DFT results

Co₄Pd₃Ni [Amm2], -3% isotropic strain within the (001) plane; PET-OMat-S (machine-learned potential); atomic volume 12 Å³/atom
TiSiC2 [Cm]; PET-OMAD-S (machine-learned potential); atomic volume 12 Å³/atom
InTaO₄ [I4₁/amd]; PBEsol; atomic volume 12 Å³/atom; vs experiment: InTaO4 (P2/c): volume 11.98 Å³/atom (diffraction)
MoCSi [I4mm], +2% isotropic strain within the (001) plane; r2SCAN; a 3.015 Å; lattice parameter c 8.589 Å; theoretical density 5.788 g/cc; mean nearest-neighbour distance 2.049 Å; shortest Mo nearest-neighbour distance 2.155 Å; first-shell Mo bond distance (max.) 2.155 Å
ordered Ta₀.₂₅Nb₀.₇₅As₀.₅P₀.₅ [Cm], +2% isotropic strain within the (001) plane; r2SCAN; strain energy Es 11.64 meV atom⁻¹; average of the two in-plane principal stresses (tension taken as positive) 5.617 GPa
ordered MoS₀.₂₅Se₁.₇₅ [P3m1]; PBE+D3(BJ); computed lowest direct bandgap 1.010 eV
WS₂, isolated sheet, biaxial strain ε∥ = +2%; GFN1-xTB (tight binding); strain energy Es 9.266 meV atom⁻¹; average in-plane stress (tensile positive) 2.083 N/m
Sc₃GaAl₂N₆ [Amm2], +2.4% biaxial strain in (100), no Poisson relaxation; PBEsol; harmonic mean of the directional hole effective masses 0.402 m_e; strain energy Es 16.51 meV atom⁻¹; average of the two in-plane principal stresses (tension taken as positive) 9.130 GPa
MnCr₂Te₄ [C2/m]; PBEsol; density of states within about 0.2 eV of the Fermi energy 0.518 states/eV per atom; spin polarisation near the Fermi level 51.03 %; largest atomic spin magnetic moment 3.630 μ_B
CaPbHf2O6 [P4/mmm]; HSE06; computed band gap 4.2 eV
CaSrTi2O6 [Amm2], -3% biaxial strain in the (001) plane; PBEsol; electron band mass 0.61 m_e
antifluorite Mg₂Sn [Fm3̄m], under 4.5 GPa pressure; PBE0; computed band gap 0.9 eV; vs experiment: Mg2Sn (Fm-3m) at ambient pressure: band gap 0.35 eV (an indirect gap, extrapolated to 0 K)